First-principles data

With r²SCAN+D4, we obtain for cubic RbCaF3 in No. 221 a mean atomic volume of 18 Å³ per atom. Measurements on RbCaF3 (Pm-3m) find a volume of 17.56 Å³/atom (diffraction).
With HSE06, we obtain for B2 CoAl in No. 221 a mean atomic volume of 12 Å³ per atom.
With B3LYP, we obtain for monoclinic Li2ZrO3 in No. 15 a mean atomic volume of 10 Å³ per atom.
Calculations on monoclinic CsCdInTe3 in No. 15 with r²SCAN+D4 yield a mean atomic volume of 41 Å³ per atom. When CsCdInTe3 (C2/c) is measured, the volume is 39.58 Å³/atom (293 K, diffraction).